Calculated properties

compound & space group & case & functional & remark & result & expt. \\
\hline
monoclinic Pt2Pd2Ni5(001) slab & C2/m & 11.0 Å film & r2SCAN & - & ⟨dNN⟩ 2.479 Å; film thickness measured between the outermost atomic centers 9.240 Å; minimum interatomic distance 2.374 Å & - \\
rhombohedral HfPt2S6 & R-3 & two-dimensional (2D) nanosheet, 1 layer & rVV10 & - & energy of cleavage 0.4 J m⁻² & - \\
tetragonal TiNb & P4/mmm & - & HSE06 & - & electronic DOS in a window of about ±0.2 eV centered on the Fermi energy 1.078 states/eV per atom; average electron speed at the Fermi level 5.099 10⁵ m/s & - \\
rhombohedral MgHg2Zn2Te5 & R3m & - & AM05 & - & direction-averaged hole mass mh (harmonic mean) 0.113 m_0 & - \\
cubic lead diselenide(110) slab & Pa-3 & 10.1 Å film & SevenNet-l3i5 (machine-learned potential) & - & surface energy per unit area 0.2 J m⁻² & - \\
RbAuI4O12 & C2 & - & r2SCAN & - & calculated largest gap near EF 2.659 eV; calculated gap between the highest occupied and lowest unoccupied levels 2.659 eV & band gap = 2.5 eV \\
monoclinic ZrTi3Te12 & Cm & - & HSE06+D3(BJ) & doubtful: it includes the strain energy of another functional's geometry & excess enthalpy over a mechanical mixture of P21/m ZrTe3 and P21/m TiTe3 7.287 meV per atom & - \\
hexagonal Ti4ZnInN2 & P-6m2 & C substitutional on N, 1 in 8 & HSE06 & - & energy of substitution 1.3 eV & - \\
cubic Cu7Zn & Fm-3m & Ga substitutional on Zn, 1 in 4 & PBEsol & - & electronic DOS in a window of about ±0.4 eV centered on the Fermi energy 0.291 states/eV per atom & - \\
trigonal InGa5Sb6 & P3m1 & neutral Ga vacancy (site 5 of 5), 36-atom cell & vdW-DF2 & doubtful: the moment doesn't fit the electron count, so bands are partly filled on this k-mesh & cell spin magnetic moment 0.711 μB; maximum local spin moment 0.060 μB & - \\
triclinic Ga7N3Sb2As2 & P1 & - & r2SCAN & - & formation energy from the elements -0.2 eV per atom & - \\
tetragonal Ag3Cu2 & P4/mmm & - & r²SCAN+rVV10 & - & electronic DOS in a window of about ±0.4 eV centered on the Fermi energy 0.272 states/eV per atom & - \\